Calculated properties

Compound	Symmetry	Case	Method	Result	expt.
In2Mg2Ba4Si3Ge	Fmm2, #42	uniaxial strain ε = +0.5% along [001]	GGA-PBEsol	lattice constant a 9.129 Å; lattice constant b 9.868 Å; lattice constant c 15.91 Å; density 4.563 g/cm³; mean distance to the nearest neighbour 2.944 Å; shortest distance from Ba to its first shell of neighbours 3.581 Å	-
W3S5Se	Cm	+2% biaxial strain in the (001) plane	PBE+D3(BJ)	lattice constant a 5.612 Å; lattice constant b 9.720 Å; lattice constant c 6.339 Å; density 7.944 g/cm³; mean distance to the nearest neighbour 2.433 Å; shortest distance from S to its first shell of neighbours 2.418 Å	-
In2SbBr	P-6m2, #187	-	rev-vdW-DF2	lattice constant a 4.532 Å; lattice constant c 18.28 Å; density 4.405 g/cm³; mean distance to the nearest neighbour 2.909 Å	-
CdBaAsF	P4/nmm, #129	-	r²SCAN	lattice constant a 4.427 Å; density 6.083 g/cm³; mean distance to the nearest neighbour 2.721 Å	a = 4.401 Å (powder)
NaCrRhO4	Imma	-	PBE+U	lattice constant a 6.143 Å; lattice constant b 6.310 Å; lattice constant c 8.684 Å	-
TiVO4 (titanium vanadium oxide)	Cmmm, #65	(100) plane strained biaxially by -1.6%	GGA-PBEsol	lattice constant a 6.478 Å; lattice constant b 6.397 Å; lattice constant c 2.829 Å; density 4.613 g/cm³; mean distance to the nearest neighbour 1.903 Å; shortest distance from V to its first shell of neighbours 1.884 Å	-
antiperovskite PbLa3C	-	-	GGA-PBE	lattice constant a 5.242 Å; density 7.331 g/cm³; mean distance to the nearest neighbour 2.838 Å	-
Mn-Sn compound Mn3Sn	P63/mmc, #194	NSP calculation	GGA-PBEsol	lattice constant a 5.396 Å; lattice constant c 4.103 Å; density 9.099 g/cm³; mean distance to the nearest neighbour 2.454 Å	-
Nb2Zr4C3N3	P-3m1, #164	uniaxial strain ε = +3.6% along [11-20]	GGA-PBEsol	lattice constant a 3.227 Å; lattice constant c 15.59 Å; density 7.280 g/cm³; mean distance to the nearest neighbour 2.249 Å; shortest distance from C to its first shell of neighbours 2.211 Å; longest distance from C to its first shell of neighbours 2.315 Å	-
InGaPAs	R3m	+1% biaxial strain in the (0001) plane	GGA-PBE	lattice constant a 4.182 Å; lattice constant c 20.18 Å; density 4.732 g/cm³; mean distance to the nearest neighbour 2.470 Å; shortest distance from Ga to its first shell of neighbours 2.384 Å; longest distance from Ga to its first shell of neighbours 2.541 Å	-
MoPt2Si3 (molybdenum platinum silicide)	Pmc21, #26	uniaxial strain ε = -1.5% along [001]	GGA-PBEsol	lattice constant a 3.507 Å; lattice constant b 9.156 Å; lattice constant c 5.381 Å; density 10.96 g/cm³; mean distance to the nearest neighbour 2.428 Å; shortest distance from Mo to its first shell of neighbours 2.516 Å	MoPt2Si3 (Pmc21): a = 3.484, b = 9.151, c = 5.482 Å (293 K, diffraction, on the paper's own axes)
NbWV2O8 (niobium tungsten vanadium oxide)	Cmm2, #35	NSP calculation	GGA-PBEsol	lattice constant a 6.659 Å; lattice constant b 6.685 Å; lattice constant c 5.646 Å; density 6.694 g/cm³; mean distance to the nearest neighbour 1.938 Å	-
Mg4ZnO5 (magnesium zinc oxide)	R-3m, #166	(10-10) plane strained biaxially by -3%	GGA-PBE	lattice constant a 3.037 Å; lattice constant c 35.83 Å; density 4.327 g/cm³; mean distance to the nearest neighbour 2.078 Å; shortest distance from Zn to its first shell of neighbours 2.104 Å; longest distance from Zn to its first shell of neighbours 2.187 Å	-
ScInAlN3 (scandium indium aluminum nitride)	Cm, #8	(001) plane strained biaxially by -3.6%	GGA-PBEsol	lattice constant a 17.14 Å; lattice constant b 3.252 Å; lattice constant c 5.478 Å; density 4.976 g/cm³; mean distance to the nearest neighbour 1.973 Å; shortest distance from N to its first shell of neighbours 1.878 Å	-
WMoO6 (tungsten molybdenum oxide)	P6/mmm, #191	-	LDA	lattice constant a 7.359 Å; lattice constant c 7.561 Å; density 5.279 g/cm³; mean distance to the nearest neighbour 1.890 Å	-
HfZr4V2N7 (hafnium zirconium vanadium nitride)	Cm, #8	(001) plane strained biaxially by +1%	GGA-PBEsol	lattice constant a 10.47 Å; lattice constant b 3.160 Å; lattice constant c 9.365 Å; density 8.014 g/cm³; mean distance to the nearest neighbour 2.150 Å; shortest distance from Hf to its first shell of neighbours 2.161 Å	-
Nb8AsP7	C2, #5	(001) plane strained biaxially by -0.75%	GGA-PBE	lattice constant a 4.718 Å; lattice constant b 11.37 Å; lattice constant c 9.536 Å; density 6.718 g/cm³; mean distance to the nearest neighbour 2.526 Å; shortest distance from Nb to its first shell of neighbours 2.511 Å	-
SnS2 (tin sulfide)	-	2D slab	GGA-PBEsol	lattice constant a 3.641 Å; mean distance to the nearest neighbour 2.568 Å; height between the outermost atoms 2.949 Å; shortest distance from Sn to its first shell of neighbours 2.568 Å; longest distance from Sn to its first shell of neighbours 2.568 Å	-
MoAsI	Pnma	+1% biaxial strain in the (001) plane	PBE+D3(BJ)	lattice constant a 6.384 Å; lattice constant b 3.448 Å; lattice constant c 12.26 Å; density 7.328 g/cm³; mean distance to the nearest neighbour 2.623 Å; shortest distance from As to its first shell of neighbours 2.585 Å	-
MoFeB2	Pmc21	-	GGA-PBEsol	lattice constant a 2.975 Å; lattice constant b 4.327 Å; lattice constant c 5.669 Å; density 7.894 g/cm³; mean distance to the nearest neighbour 1.987 Å; shortest distance from Mo to its first shell of neighbours 2.254 Å	-
HfTiO4 (hafnium titanium oxide)	Pmn21, #31	at p = 2 GPa	GGA-PBE	lattice constant a 3.121 Å; lattice constant b 9.480 Å; lattice constant c 4.731 Å; density 6.888 g/cm³; mean distance to the nearest neighbour 2.001 Å	HfTiO4 (Pbcn) at ambient pressure: density = 7.21 g/cm³
8H-ZnS	P63mc, #186	(0001) plane strained biaxially by -3%	GGA-PBEsol	lattice constant a 3.674 Å; lattice constant c 25.27 Å; density 4.382 g/cm³; mean distance to the nearest neighbour 2.286 Å; shortest distance from S to its first shell of neighbours 2.286 Å; longest distance from S to its first shell of neighbours 2.308 Å	unstrained ZnS (8H, P63mc): a = 3.82, c = 24.96 Å; unstrained ZnS (phase not stated): density = 4.1 g/cm³ (Ag-activated, small amount)
WSe3 (tungsten selenide)	P4/ncc, #130	-	PBE+D3(BJ)	lattice constant a 6.202 Å; lattice constant c 11.61 Å; density 6.257 g/cm³; mean distance to the nearest neighbour 2.355 Å; shortest distance from W to its first shell of neighbours 2.251 Å; longest distance from W to its first shell of neighbours 2.459 Å	-
Cd2STe	P-4m2, #115	-	GGA-PBE	lattice constant a 4.431 Å; lattice constant c 6.235 Å; density 5.216 g/cm³; mean distance to the nearest neighbour 2.661 Å	-